CHGNet 0.3.0 (machine-learned potential) gives Rh₂TiW [P4/mmm] a cell volume per atom of 15 Å^3/atom.

LDA predicts that CaGa₂GeO₆ [R-3] (at 3 GPa) has a calculated direct gap Eg,dir of 3.995 eV.

LDA gives Mo₂SSe₂Te [P3m1] (-1.5% biaxial strain in the (0001) plane) a me* of 0.52 m_0.

MEAM (force field) gives Ni₃Pd [C2/m] a cell volume per atom of 12 Å^3/atom.

PBEsol gives AgCoCu₄ [Cm] a cell volume per atom of 12 Å^3/atom.

PBE gives GeHf₄O₁₆Si₂Sn [P-4m2] (-0.75% biaxial strain in the (001) plane) a me* of 0.69 m_0.

PBE0 gives GeO₇Sc₂Si [C2/m] (C2/m order with 100% unlike pairs) a calculated VBM–CBM gap of 7.3 eV.

PBEsol predicts that InGaScAlO6 [R3] has an E_f of -2.5 eV atom⁻¹.

MACE-MPA-0 (machine-learned potential) gives CdHgMg₂Te₄ [Cm] (+0.75% biaxial strain in the (001) plane) a cell volume per atom of 36 Å^3/atom.

GFN1-xTB (tight binding) predicts that bct Sn [I4/mmm] (-1.2% uniaxial strain along [100]) has an energy difference ΔE with respect to the unstrained lattice of -1.397 meV per atom and a uniaxial stress (+ tensile, − compressive) of 1.315 GPa.

WC predicts that AlCd [R-3m] (remark: doubtful) has a mean carrier speed at the Fermi energy of 14.62 10⁵ m/s.

HSE06 predicts that a sheet of ZrSnS4 has an ionisation energy of 7.1 eV.

PBE predicts that CHfNNb [P2₁/m] has a calculated VBM–CBM gap of 0.0 eV.

PBE+U predicts that Al₂Cr₂Li₂O₇ [P-31c] has a cell volume per atom of 14 Å^3/atom.

r2SCAN+rVV10 gives HgPbSe₂ [P-6m2] a cell volume per atom of 35 Å^3/atom.

HSE06@PBE predicts that ordered Ge₀.₂₅Si₀.₇₅O₂ [P321] (+2% biaxial strain in the (0001) plane, other dimensions held) has a calculated VBM–CBM gap of 6.4 eV.

PBE+D3(BJ) predicts that BiClSe [Pnma] has a cell length a of 7.074 Å, a b of 4.006 Å, a c-axis lattice parameter of 11.61 Å, a theoretical density of 6.531 g cm⁻³, a mean NN distance of 2.837 Å and a minimum distance from Cl to its nearest neighbors of 2.945 Å.

HSE06@PBE gives Li₂NbO₆Ta [C2/m] a calculated VBM–CBM gap of 5.7 eV.

PET-MAD-S 1.6 (machine-learned potential) gives Mo₂NbSi₆ [C2/m] (remark: without LO-TO splitting) a maximum zone-center phonon frequency (no LO-TO splitting) of 404 cm-1.

r2SCAN predicts that an atomically thin sheet of CCl₄OSc₄ has a workfunction of 4.3 eV.

LDA predicts that Ni₃PtSi₄ [R3] (+1.6% uniaxial strain along [0001]) has a cell length a of 6.427 Å, a c-axis lattice parameter of 7.956 Å, a theoretical density of 8.464 g cm⁻³, a mean NN distance of 2.349 Å, a minimum distance from Si to its nearest neighbors of 2.327 Å and a longest Si–X distance (X = first-shell neighbor) of 2.982 Å.

PBE+D3(BJ) gives Te₂Zr [P-3m1] a D(E) averaged from about 0.2 eV below to about 0.2 eV above EF of 0.337 states/eV per atom, a mean carrier speed at the Fermi energy of 5.361 10⁵ m/s, a direction-averaged ωp of 3.165 eV, an in-plane Drude plasma frequency of 3.560 eV, a bare c-axis plasma frequency ωp,c of 2.168 eV and a bulk resistivity × MFP, directional mean of 28.09 10⁻¹⁶ Ω m².

When Fe (Fm-3m) is measured, the density is 7.65 g/cm³ (γ, fcc, high-temperature phase) and a = 3.647 Å (γ (fcc), above 912 °C). PBE predicts that gamma-Fe (remark: not the ground state) has a theoretical density of 8.793 g cm⁻³, a mean NN distance of 2.462 Å, a cell length a of 3.481 Å and a mean distance d_avg of the 12 nearest atoms from the Fe site of 2.462 Å.

PBEsol gives BaCGeO [R3m] a D(E) averaged from about 0.2 eV below to about 0.2 eV above EF of 1.231 states/eV per atom and a mean carrier speed at the Fermi energy of 1.543 10⁵ m/s.

MACE-MPA-0 (machine-learned potential) predicts that O₆Pb₂TiZr [R3m] has a total energy with respect to the P4/mmm structure of -40.90 meV per atom.

PBEsol gives Cl₄MnNa [Cmmm] a theoretical density of 2.634 g cm⁻³, a mean NN distance of 2.384 Å, a cell length a of 8.397 Å, a b of 8.893 Å, a c-axis lattice parameter of 3.709 Å and an average distance from the Cl site to its first coordination shell of 2.379 Å.

Experimentally, Os (P63/mmc) has a shear modulus of 275.2 GPa (single crystal, Hill average of measured single-crystal constants), a Young's modulus of 675.2 GPa (single crystal, Hill average of measured single-crystal constants), a C11 of 749.5 GPa (single crystal, 300 K) and a C12 of 229.9 GPa (single crystal, 300 K). r2SCAN gives Os [P63/mmc] a D(E) averaged from about 0.2 eV below to about 0.2 eV above EF of 0.578 states/eV per atom, a mean carrier speed at the Fermi energy of 8.159 10⁵ m/s, a Voigt–Reuss–Hill shear modulus of 277.2 GPa, a Young's modulus E in the Hill approximation of 687.0 GPa, an elastic tensor component C11 of 793.0 GPa and an elastic tensor component C12 of 250.7 GPa.

PBE gives O₆PbTa₂ [Pnma] a calculated VBM–CBM gap of 2.6 eV.

rev-vdW-DF2 predicts that GeMg₃O₄ [Cm] (+3% biaxial strain in the (010) plane) has a longest Ge–X distance (X = first-shell neighbor) of 1.902 Å and a relative change in the (010) interplanar spacing of -1.203 %.

PBEsol predicts that AgYO2 [P63/mmc] (remark: without LO-TO splitting) has a maximum zone-center phonon frequency (no LO-TO splitting) of 653 cm-1.

PBEsol gives W2MoSi6 [C222] (+0.5% biaxial strain in the (100) plane) a calculated VBM–CBM gap of 0.0 eV.

PBE predicts that TiSO5 [Pnma] has a calculated direct gap Eg,dir of 2.189 eV.